Calculated properties

When Hg$_2$SO$_4$ (P2/c) is calculated with B3LYP, the theoretical bandgap is 3.6 eV.
We ran DD-RSH-CAM with spin-orbit coupling on monoclinic TlGaSe$_2$ (lattice parameters and atomic positions from r2SCAN+rVV10) and found that its theoretical bandgap is 1.8 eV. When TlGaSe2 (C2/c) is measured, the band gap is 1.95 eV (monoclinic, indirect).
When Cs$_3$Bi$_2$I$_6$Cl$_3$ (P$\bar{3}$m1) (lattice parameters and atomic positions from r2SCAN+rVV10) is calculated with HSE, the theoretical bandgap is 2.6 eV. As measured, Cs3Bi2I6Cl3 (P-3m1) has a band gap of 2.07 eV.
When monoclinic Cu2GeS3 (Cc) is calculated with B3LYP, the theoretical bandgap is 1.4 eV. Measurements on it find a band gap of 1.65 eV (powder, 295 K, quantum-efficiency edge).
We ran PBE0 on AsSeI (P2$_1$/c) (remark: it relaxed far from the starting structure) and found that its theoretical bandgap is 3.3 eV.
We ran HSE06+D3 on rhombohedral InSe and found that its theoretical bandgap is 1.1 eV. As measured, InSe (R3m) has a band gap of 1.25 eV (γ, single crystal, 298 K, PL peak energy, exfoliated multilayer flake about 20 nm thick, photoluminescence).
We ran evGW0 on 1T-ZrSe$_2$ (P$\bar{3}$m1) (lattice parameters and atomic positions from r2SCAN+rVV10) and found that its theoretical bandgap is 1.3 eV. Measurements on it find a band gap of 1.12 eV (single crystal, optical absorption).
When CsGeI$_3$ (R3m) (lattice parameters and atomic positions from r2SCAN+rVV10) is calculated with G0W0@HSE06, the theoretical bandgap is 1.5 eV. When it is measured, the band gap is 1.51 eV (20 K, band-edge photoluminescence peak).